Simulation summary

When In0.25Ga0.75N (alloy, wurtzite, P63mc) is measured, the band gap is 2.71 eV (film, spectroscopic ellipsometry). Calculations on the ordered In₀.₂₅Ga₀.₇₅N (100) surface (I4̄2m, No. 121) (4.6 Å thin film) with HSE06 yield a calculated direct band gap of 1.411 eV.

With LDA, we obtain for AgSn (I4/m, No. 87) (remark: doubtful: it includes the strain energy of another functional's geometry) a heat of formation of 0.1 eV/atom.

With PBEsol+D3(BJ), we obtain for a sheet of Sn2S3Te (Pmc21) (1 layer) (remark: doubtful: it includes the strain energy of another functional's geometry) a heat of formation of -0.3 eV/atom.

Calculations on the Cs₂ScAgF₆ (110) surface (Fm3̄m, No. 225) (9.5 Å thin film) with HSE06 yield a calculated direct band gap of 4.605 eV.

With PBEsol, we obtain for BaNiSn (P2₁3, No. 198) an average DOS within approximately ±0.4 eV of the Fermi level of 0.436 states/eV per atom.

Calculations on a neutral Mg-on-Cu antisite defect (MgCu) in Ba₄Mg₂RhCu (P6̄m2, No. 187) (32-site supercell, all Δμ = 0 relative to the elemental phases) with PBEsol yield an E_f of 0.5 eV.

With PBEsol, we obtain for a (112̄0) thin film of InAl₂NAs₂ (ca. 8 Å thick, in the ordered crystal's own setting, outermost As sites occupied by P) a calculated band gap of 0.9 eV.

Calculations on the Co₂Pt₂Cu (010) surface (Imm2, No. 44) (5.4 Å thin film) with GAM (remark: doubtful: it includes the strain energy of another functional's geometry) yield a γ_surf of 1.8 J/m2.

With r2SCAN, we obtain for Sr substituting for Na in NaAg3ZrSe4 (P-43m) (1 in 4) a cell parameter a of 6.349 Å, an average distance from the impurity site to the 4 nearest atoms of 2.999 Å and a relative change in volume per atom of 1.850 %.

Calculations on the (010) surface of Sr2PdAuIn4 (Amm2) (11.4 Å film) with r2SCAN+SOC yield an electron work function of 3.6 eV.

With r2SCAN, we obtain for Ag3AuIn4O8 (R-3m) a mixing enthalpy with respect to R3̄m AgInO₂ and R3̄m AuInO₂ of -10.94 meV per atom.

With HSE06, we obtain for the (100) surface of Cd5S3SeTe (Imm2) (8.5 Å film) an ionization potential (IP) of 5.8 eV.